When Cd4SeSnTe4 (space group R3m, #160) is calculated with PET-OMAD-S+D3(BJ) (machine-learned potential) (remark: without LO-TO splitting), the highest-frequency Γ mode without LO–TO splitting is 183 cm⁻¹. We ran PET-MAD-S 1.6 (machine-learned potential) on CaGeIn2Si (space group C2/m, #12) (remark: without LO-TO splitting) and found that its highest-frequency Γ mode without LO–TO splitting is 288 cm⁻¹. When Au3Sn4 intermetallic (space group C2/m, #12) is calculated with DFT-PBEsol (remark: without LO-TO splitting), the highest-frequency Γ mode without LO–TO splitting is 147 cm⁻¹. We ran SevenNet-0 (machine-learned potential) on Cu5Ge (space group R32) (+1.6% biaxial strain in the (0001) plane) (remark: without LO-TO splitting) and found that its highest-frequency Γ mode without LO–TO splitting is 230 cm⁻¹. When AlAs3Bi3In5 (space group P3m1, #156) (-3% uniaxial strain along [11-20]) is calculated with DFT-PBEsol (remark: without LO-TO splitting), the highest-frequency Γ mode without LO–TO splitting is 335 cm⁻¹. When Ag2CdSiTe4 (space group I-42m, #121) (on the lattice of Ag2CdGeTe4) is calculated with PET-MAD-S 1.6+D3(BJ) (machine-learned potential) (remark: without LO-TO splitting), the highest-frequency Γ mode without LO–TO splitting is 337 cm⁻¹. When the palladium platinum germanide PdPtGe (space group P4/nmm, #129) is calculated with SevenNet-0 (machine-learned potential) (remark: without LO-TO splitting), the highest-frequency Γ mode without LO–TO splitting is 240 cm⁻¹. We ran DFT-r2SCAN on TaNb2Au6 intermetallic (space group R-3m, #166) (at 2 GPa) (remark: without LO-TO splitting) and found that its highest-frequency Γ mode without LO–TO splitting is 188 cm⁻¹. When CsYSeTe (space group R3m) is calculated with DFT-PBEsol (remark: without LO-TO splitting), the highest-frequency Γ mode without LO–TO splitting is 190 cm⁻¹. When 2H-copper(I) aluminate (-3.6% biaxial strain in the (11-20) plane) is calculated with DFT-PBEsol (remark: without LO-TO splitting), the highest-frequency Γ mode without LO–TO splitting is 891 cm⁻¹. Experiment gives unstrained CuAlO2 (rhombohedral delafossite, R-3m) a highest zone-centre phonon of 767.2 cm⁻¹ (Raman spectroscopy). When ordered SnW0.5Mo0.5S4 (space group P3m1, #156) is calculated with rVV10 (remark: without LO-TO splitting), the highest-frequency Γ mode without LO–TO splitting is 400 cm⁻¹. We ran MACE-MPA-0 (machine-learned potential) on the lanthanum yttrium oxide La4Y2O9 (space group P-3m1, #164) (remark: without LO-TO splitting) and found that its highest-frequency Γ mode without LO–TO splitting is 528 cm⁻¹. We ran DFT-PBEsol on the lutetium indium selenide LuInSe2 (space group R3m, #160) (remark: without LO-TO splitting) and found that its highest-frequency Γ mode without LO–TO splitting is 165 cm⁻¹. When BiAlO2S (space group P4mm) is calculated with BLYP (remark: without LO-TO splitting), the highest-frequency Γ mode without LO–TO splitting is 526 cm⁻¹. We ran DFT-r2SCAN on NO2SrV (space group Ima2, #46) (remark: without LO-TO splitting) and found that its highest-frequency Γ mode without LO–TO splitting is 968 cm⁻¹. When ordered Mg0.125Cd0.875S0.125Se0.875 (space group P3m1, #156) is calculated with DFT-PBEsol (remark: without LO-TO splitting), the highest-frequency Γ mode without LO–TO splitting is 299 cm⁻¹.